Calculated properties

| Formula | Symmetry | System | Method | Remark | Result | measured |
|---|---|---|---|---|---|---|
| rhombohedral CrLaH$_{6}$ | R-3m, No. 166 | - | r²SCAN | - | energy of formation -0.31 eV per atom | - |
| tetragonal Rh$_{2}$YGeP | I4mm, No. 107 | - | r²SCAN | - | volume 16.4 Å³ per atom | - |
| body-centered cubic Ag | - | - | DFT-LDA | - | volume 16.3 Å³ per atom | Ag (Fm-3m): volume = 16.87 Å³/atom (diffraction) |
| tetragonal Ni$_{4}$HfS$_{4}$ | I-42m, No. 121 | - | r²SCAN | - | lattice constant a 5.329 Å; lattice constant c 10.41 Å; density 6.081 g/cm³; mean distance to the nearest neighbour 2.221 Å | - |
| Ta2Ir | I4/mmm | +2% uniaxial strain along [001] | r²SCAN | - | calculated band gap 0.00 eV | - |
| Ca2MgAuN | P4/mmm | - | DFT-LDA | - | density of states within about 0.2 eV of the Fermi level 0.521 states/eV per atom; shear modulus (Hill average) 43.02 GPa; Young's modulus (Hill average) 108.5 GPa; elastic constant C11 148.6 GPa; elastic constant C12 30.87 GPa; elastic constant C13 45.67 GPa | - |
| 21R-SiC | R3m | at 6 GPa | DFT-LDA | - | calculated band gap 1.87 eV | SiC (21R, R3m) at ambient pressure: band gap = 2.86 eV (4.2 K, indirect, exciton gap (exciton binding energy not added)) |
| orthorhombic Mg$_{5}$S$_{3}$Se$_{2}$ | Immm, No. 71 | - | GGA-PBEsol | - | energy of formation -1.39 eV per atom | - |
| hexagonal Ga$_{2}$Al$_{2}$BaO$_{7}$ | P6$_{3}$/m, No. 176 | at 3 GPa | DFT-LDA | - | calculated smallest direct gap 4.129 eV | - |
| tetragonal GaPu$_{3}$ | P4mm, No. 99 | - | HSE | - | density of states within about 0.4 eV of the Fermi level 0.682 states/eV per atom; largest spin moment on one atom 4.275 μB | - |
| orthorhombic SnCdCu$_{2}$SeTe$_{3}$ | Aem2, No. 39 | - | r²SCAN | - | energy of formation -0.31 eV per atom | - |
| monoclinic C$_{7}$H$_{8}$S | P2$_{1}$, No. 4 | +3.6% biaxial strain in the (010) plane, other dimensions held | r²SCAN+D4 | - | hole mass (harmonic mean over directions) 5.460 m_e | - |
| MgCdHg4Zn2Te8 | Cm | - | PET-OMat-S (machine-learned potential) | - | volume 34.7 Å³ per atom | - |
| ScIn2Te4 | Imma | - | SOGGA | doubtful: it includes the strain energy of another functional's geometry | energy of formation -0.50 eV per atom | - |
| orthorhombic Al$_{3}$InAsSb$_{3}$ | Amm2, No. 38 | - | GGA-PBEsol | - | lowest optical phonon at the zone centre (negative if imaginary) 41.16 cm⁻¹; onset of strong absorption (10 per μm) 1.754 eV; reflectance at 589 nm 41.51 %; refractive index at 589 nm 4.377; extinction coefficient at 589 nm 1.010; refractive index at 193 nm 0.776 | - |
| TaRuMn2O8 | Imm2 | - | r²SCAN | - | net moment 0.25 μB per atom | - |
| Al2GeO2 | I4/mmm | on the lattice of Sc2GeO2 | GGA-PBEsol | - | calculated band gap 0.00 eV | - |
| rhombohedral AlInZn$_{3}$Se$_{6}$ | R3, No. 146 | - | MACE-MPA-0 (machine-learned potential) | - | volume 25.7 Å³ per atom | - |
| orthorhombic Ru$_{4}$OsCrNb$_{6}$ | Immm, No. 71 | - | HSE | - | calculated band gap 0.00 eV | - |
| rhombohedral AlGdH$_{6}$ | R-3m, No. 166 | - | HSE | - | calculated band gap 2.75 eV | - |
| hexagonal Ti$_{2}$PSb | P6$_{3}$/mmc, No. 194 | -1% uniaxial strain along [11-20] | GGA-PBEsol | - | density of states within about 0.2 eV of the Fermi level 0.341 states/eV per atom; energy relative to the unstrained cell 1.057 meV/atom; uniaxial stress, positive in tension -1.507 GPa | - |
| tetragonal PtIrZn$_{6}$ | P4/mmm, No. 123 | - | SevenNet-l3i5 (machine-learned potential) | - | energy of formation -0.31 eV per atom | - |
| orthorhombic Ga$_{2}$AuBa | Cmcm, No. 63 | - | HSE12s | - | calculated band gap 0.00 eV | - |
| Ruddlesden-Popper Ti$_{2}$Ca$_{3}$O$_{7}$ | - | -0.75% biaxial strain in the (001) plane | HSE | - | calculated smallest direct gap 4.101 eV | unstrained Ti2Ca3O7 (Cmc21): band gap = 3.94 eV (single crystal, 300 K, optical absorption) |